AuPd (P3m1)
functional: PBEsol
ρ(300 K): 8.6 micro-ohm cm
experimental value: AuPd (alloy, Fm-3m): resistivity = 23.53 μΩ cm (293 K, recommended value from a critical evaluation of measurements)

TaW₂Mo (Pm)
functional: r²SCAN
ρ(300 K): 4.4 micro-ohm cm

Rh₅Pt (P4/mmm)
functional: PBEsol
ρ(300 K): 5.9 micro-ohm cm

Nb2NiAl8 (P4/mmm)
functional: PBEsol
ρ(300 K): 42.7 micro-ohm cm

MoZn₇ (Fm-3m)
functional: r²SCAN
ρ(300 K): 17.2 micro-ohm cm

YZrNb₂Ge₂ (P4mm)
functional: PBEsol
ρ(300 K): 34.3 micro-ohm cm

Y2ZrAl6 (P6/mmm), on the lattice of Sc2ZrAl6
functional: r²SCAN
ρ(300 K): 12.4 micro-ohm cm

Nb2TaIr (P42/mmc)
functional: r²SCAN
ρ(300 K): 24.5 micro-ohm cm